## CoAl3 in C2/m, (100) surface, no spin
DFT-r2SCAN results
γ$_{surf}$: 1.61 J/m^2

## Lu2WO6 in P42/mnm
DFT-r2SCAN results
shear modulus: 83 GPa
modulus of elasticity: 216 GPa

## ZnBe(CN$_{2}$)$_{2}$ in I2$_{1}$2$_{1}$2$_{1}$
DFT-HSE06 results
theoretical direct band gap: 5.52 eV

## La$_{4}$SnSb$_{2}$ in I-42d
DFT-r2SCAN results
remark: the magnetic order is undecided
highest magnetic moment on any atom: 0.16 μ_B
μ$_{0M}$: 0.08 T
absolute value of the spin polarization at E$_{F}$: 15 %
E(lowest non-FM order) − E(FM): 1 meV per magnetic atom

## Gd8Ta7ReO32 in C2
DFT-r2SCAN results
density ρ: 8.85 g/cm³
decomposition energy (negative if stable): 9 meV atom⁻¹
cohesive energy: 7.27 eV/atom

## Y$_{2}$Mn$_{3}$Te$_{3}$O$_{18}$ in P321
DFT-HSE06 results
theoretical E$_{gap}$: 4.01 eV

## Ga$_{2}$SiO$_{4}$ in Pna2$_{1}$
DFT-r2SCAN results
theoretical E$_{gap}$: 2.89 eV

## Cd$_{7}$S$_{6}$Cl$_{2}$ in P-4m2
DFT-HSE06 results
theoretical direct band gap: 2.38 eV

## SrMn2F6 in P-31m
DFT-HSE06 results
magnetic moment: 1.11 μ_B/atom

## Co7NiSi16 in Fm-3m
DFT-r2SCAN results
mean atomic volume: 12.5 Å³ per atom

## Gd2IrTe in Cmcm
r2SCAN+rVV10 results
mean atomic volume: 25.8 Å³ per atom

## Li3Ag4Cd6In7S20 in I-4
DD-r2SCANH with spin-orbit coupling results
theoretical E$_{gap}$: 1.23 eV

## Cu$_{2}$MgGeTe$_{4}$ in I-42m
r2SCAN+rVV10 results
bulk elastic modulus: 53 GPa

## Sr$_{3}$Ca$_{3}$CuNi$_{4}$O$_{15}$ in C2
DFT-r2SCAN results
highest magnetic moment on any atom: 0.59 μ_B
μ$_{0M}$: 0.00 T
E(lowest non-FM order) − E(FM): -4 meV per magnetic atom

## CdTe
DFT-r2SCAN results
mean atomic volume: 35.2 Å³ per atom
measured: volume = 34.01 Å³/atom (diffraction)

## VO$_{2}$ in P4/nmm
DFT-r2SCAN results
magnetic moment: 0.00 μ_B/atom